Calculated properties

iron distannide (space group P4/mmm, #123) | GGA-PBE | volume 20.7 Å³/atom; vs measured: FeSn2 (I4/mcm): volume = 18.97 Å³/atom (diffraction)
HfGeW2O10 (space group Pmm2), -3% biaxial strain in the (001) plane | GGA-PBEsol | mean in-plane stress σ$_{∥}$ (positive = tensile) -13.26 GPa
GaAl$_{5}$PSb$_{4}$As (space group Pm, #6), biaxial ε$_{∥}$ = -0.75%, (100) plane | PET-OMat-S (machine-learned potential) | volume 27.0 Å³/atom
AlB$_{2}$N$_{2}$P (space group Cm, #8) | PET-MAD-S 1.6+D3(BJ) (machine-learned potential) | VRH shear modulus G 46.41 GPa | VRH-averaged elastic modulus E 117.6 GPa | Hill-averaged Poisson ratio 0.267 | isotropic aggregate V$_{P}$ 8.018 km/s | isotropic aggregate V$_{S}$ 4.520 km/s | Debye temperature from elastic constants 634.9 K
rutile TiO2 (space group P42/mnm), +2% uniaxial strain along [100] | LDA (VWN) | calculated minimum direct band gap 1.859 eV; vs measured: unstrained TiO2 (rutile, P42/mnm): smallest direct gap = 3.2 eV
RuNi (space group R$\bar{3}$m, #166), biaxial ε$_{∥}$ = -0.8%, (0001) plane | DFT-LDA (remark: doubtful) | mean in-plane stress σ$_{∥}$ (positive = tensile) -5.436 GPa
ZrFeBC (space group P4mm, #99) | GGA-PBEsol | volume 10.6 Å³/atom
BiSbTe$_{3}$, free-standing 2D crystal, ε$_{biax}$ = +1.5% in plane | GGA-PBEsol | ionization potential (IP) 5.26 eV
hafnium titanate (space group Pmn2$_{1}$, #31), pressurized to 2 GPa | vdW-DF-C09 | directionally averaged hole effective mass (harmonic mean) 1.962 m_0
Mg$_{2}$CdPAs (space group P3m1, #156), (0001)-plane biaxial strain: +2.4%, cell clamped out of plane | RPBE+D3 | calculated minimum direct band gap 0.459 eV
NbCoCu (space group Imma), +2.4% uniaxial strain along [001] | PET-OMat-S (machine-learned potential) | energy relative to the unstrained structure 3.593 meV/atom | uniaxial stress (tension positive) 3.626 GPa
WMoO$_{6}$ (space group P4/mmm, #123) | GGA-PBE | D(E) averaged from about 0.2 eV below to about 0.2 eV above E$_{F}$ 0.109 states/eV per atom
Si2GeN4 (space group P21/m), -2% uniaxial strain along [010] | HSE06@PBE | calculated minimum direct band gap 5.398 eV
Ca$_{3}$TiCAs$_{2}$ (space group P$\bar{6}$m2, #187) | MACE-MPA-0 (machine-learned potential) | volume 22.9 Å³/atom
MgPb$_{2}$S$_{2}$Se (space group Imm2, #44) | GGA-PBE | electron effective mass 0.23 m_0
GeSi$_{5}$N$_{8}$ (space group Pm, #6), biaxial ε$_{∥}$ = -1.5%, (010) plane | PET-MAD-S 1.6 (machine-learned potential) | volume 10.4 Å³/atom
CsNaGeAs$_{2}$ (space group Ima2, #46) | HSE06@PBE | calculated minimum direct band gap 1.452 eV
hafnium zirconate (space group I4$_{1}$/a, #88), (001)-plane biaxial strain: +4.5%, cell clamped out of plane | GGA-PBEsol (remark: without LO-TO splitting) | ω$_{max}$(Γ) 633 cm⁻¹
Ru$_{5}$CuAl$_{6}$ (space group Cmmm, #65), [001] axis strained uniaxially by -1.2% | GGA-PBEsol | volume 13.1 Å³/atom
CoNi3Si8 (space group R-3m), +1% uniaxial strain along [100] | GFN1-xTB (tight binding) | volume 14.6 Å³/atom
Ta$_{4}$NbW$_{3}$C$_{4}$ (space group Pm, #6) | r²SCAN | average distance from the W site to its 3 nearest neighbors 2.139 Å
tetragonal zircon BiVO4 (space group I41/amd), at 12 GPa | PET-OMAD-S (machine-learned potential) | volume 13.1 Å³/atom; vs measured: BiVO4 (I41/amd) at ambient pressure: volume = 14.63 Å³/atom (diffraction)
Ge$_{3}$Si$_{3}$N$_{8}$ (space group Pm, #6) | GGA-PBE | directionally averaged hole effective mass (harmonic mean) 1.337 m_0
SnSi$_{5}$N$_{8}$ (space group Pm, #6) | SCAN (remark: doubtful: it includes the strain energy of another functional's geometry) | heat of formation -0.98 eV/atom